Computed values

We ran PET-OMat-S (machine-learned potential) on Au1 In1 Ni1 Pd1 in Pmmm and found that its B0 is 139 GPa. When Ag2 Mg1 Sc4 Zn1 in R-3m is calculated with HSE06, the elastic tensor component C33 is 151.4 GPa, the elastic tensor component C44 is 31.93 GPa, the polycrystalline Poisson's ratio ν (Hill average) is 0.275, the isotropic aggregate VP is 5.043 km s⁻¹, the polycrystalline transverse sound velocity is 2.810 km s⁻¹ and the Debye temperature ΘD from the average sound velocity is 340.2 K. When Ag3ScGa2Se6 in I-4 is calculated with HSE06, the theoretical VBM–CBM gap is 2.02 eV. When C16H8N2 in P-1 (external pressure of 1 GPa) is calculated with non-SCC DFTB+LJ (tight binding), the theoretical VBM–CBM gap is 2.02 eV. We ran r²SCAN+D3(BJ) on IF5 (iodine(V) fluoride) in Cmc21 (remark: doubtful: two programs disagree under rev-vdW-DF2) and found that its average volume per atom is 15.6 Å³/atom. Experiment gives IF5 (C2/c) a volume of 15.91 Å³/atom (diffraction). When MnFe2Ni5 in Cmmm is calculated with MACE-MPA-0 (machine-learned potential), the modulus of rigidity (Hill average) is 97.95 GPa, the Hill-averaged Young's modulus is 249.0 GPa, the polycrystalline Poisson's ratio ν (Hill average) is 0.271, the isotropic aggregate VP is 6.082 km s⁻¹, the polycrystalline transverse sound velocity is 3.409 km s⁻¹ and the Debye temperature ΘD from the average sound velocity is 502.9 K. When F1 H1 O1 Sr1 in P63mc (+3% shear deformation between [1-100] and [11-20]) is calculated with HSE06 (remark: doubtful), the direction-averaged hole mass mh (harmonic mean) is 7.652 m₀. We ran LDA on PtCu5Al6 in Cmmm (remark: doubtful: it includes the strain energy of another functional's geometry) and found that its formation energy from the elements is -0.31 eV atom⁻¹. We ran r²SCAN+D3(BJ) on Hf2 S1 Se5 Ti1 in P3m1 (+1.5% (0001) biaxial strain, out-of-plane dimension fixed) and found that its theoretical minimum direct band gap is 0.447 eV. When Ni2 Rh1 W1 in P4/mmm is calculated with PET-OMat-S (machine-learned potential), the average volume per atom is 12.9 Å³/atom. When Zr3Ga4 in Immm is calculated with r2SCAN, the formation energy from the elements is -0.67 eV atom⁻¹. We ran HISS on Ag1 Co3 Fe1 in Cmcm and found that its net magnetization is 1.77 Bohr magnetons per atom. We ran PBEsol on Cu5 Ni1 in P-3m1 and found that its net magnetization is 0.03 Bohr magnetons per atom. When Fe7Co3 in P3m1 is calculated with MACE-MPA-0 (machine-learned potential), the formation energy from the elements is 0.12 eV atom⁻¹. We ran rVV10 on Mo1 S3 Se1 Ti1 in R3m (remark: without LO-TO splitting) and found that its highest Γ-point phonon frequency is 397 1/cm. We ran r2SCAN on Au4Mg3 in Immm and found that its near-Fermi-level density of states (DOS, window half-width ≈ 0.2 eV) is 0.264 states/eV per atom.